Simulation summary

According to PET-MAD-S 1.6 (machine-learned potential), Li3Ge (#225) has a VRH shear modulus G of 23.35 GPa, a Young's modulus E in the Hill approximation of 56.65 GPa, a stiffness matrix element C11 of 44.69 GPa, a stiffness matrix element C12 of 27.03 GPa, a stiffness matrix element C44 of 43.70 GPa and an isotropic Poisson ratio (VRH) of 0.213.
According to PET-OMAD-S (machine-learned potential), TaNbW2 (#12) (C2/m configuration, 67% heteroatomic pairs) has a VRH shear modulus G of 64.58 GPa, a Young's modulus E in the Hill approximation of 176.8 GPa, a frequency of the highest optical mode at Γ in the computed cell of 248.7 cm⁻¹ and an E_rel (reference: C2/m ordering, 44% unlike pairs) of 0.734 meV atom⁻¹.
According to SevenNet-l3i5 (machine-learned potential), NbVW2 (#8) has a VRH shear modulus G of 53.56 GPa, a Young's modulus E in the Hill approximation of 149.9 GPa, a frequency of the highest optical mode at Γ in the computed cell of 238.4 cm⁻¹, an E_rel (reference: P2/m ordering, 50% unlike pairs) of -12.37 meV atom⁻¹, an isotropic Poisson ratio (VRH) of 0.399 and an isotropic aggregate VP of 4.899 km s⁻¹.
According to PET-OMat-S (machine-learned potential), V4MoCAs4 (P3m1) has a VRH shear modulus G of 100.0 GPa, a Young's modulus E in the Hill approximation of 250.1 GPa, a stiffness matrix element C11 of 241.3 GPa, a stiffness matrix element C12 of 83.73 GPa, a stiffness matrix element C13 of 137.1 GPa and a stiffness matrix element C33 of 360.7 GPa.
According to PET-OMAD-S (machine-learned potential), In2Ga3Al3N8 (Pm) has a VRH shear modulus G of 85.68 GPa and a Young's modulus E in the Hill approximation of 220.3 GPa.
At the DFT (PBEsol) level, RuAsP (#31) shows a VRH shear modulus G of 128.8 GPa, a Young's modulus E in the Hill approximation of 314.2 GPa, an isotropic Poisson ratio (VRH) of 0.220, an isotropic aggregate VP of 6.945 km s⁻¹ and a vt (polycrystal) of 4.163 km s⁻¹.
At the r2SCAN meta-GGA level, Ga2O3 (#167) (lattice parameters set to Al2O3 values) shows a VRH shear modulus G of 136.3 GPa, a Young's modulus E in the Hill approximation of 366.9 GPa, a stiffness matrix element C11 of 611.8 GPa, a stiffness matrix element C12 of 340.3 GPa and a stiffness matrix element C13 of 291.0 GPa. Experiment gives Ga2O3 (R-3c) a Young's modulus of 283.4 GPa (film, (0001) face, nanoindentation). Experiment gives unstrained Ga2O3 (C2/m) a shear modulus of 79.9 GPa (single crystal, resonant ultrasound spectroscopy).
According to EAM (force field), Co (#229) (remark: doubtful: the cell is unstable against strain in DFT) has a VRH shear modulus G of 55.39 GPa, a Young's modulus E in the Hill approximation of 152.3 GPa, a stiffness matrix element C11 of 217.4 GPa, a stiffness matrix element C12 of 195.8 GPa, a stiffness matrix element C44 of 137.1 GPa and an isotropic Poisson ratio (VRH) of 0.375. In experiments on Co (P63/mmc), the shear modulus is 75 GPa. In experiments on Co (hcp, P63/mmc), the Young's modulus is 207 GPa (average). In experiments on Co (α (hexagonal), P63/mmc), the Poisson's ratio is 0.32.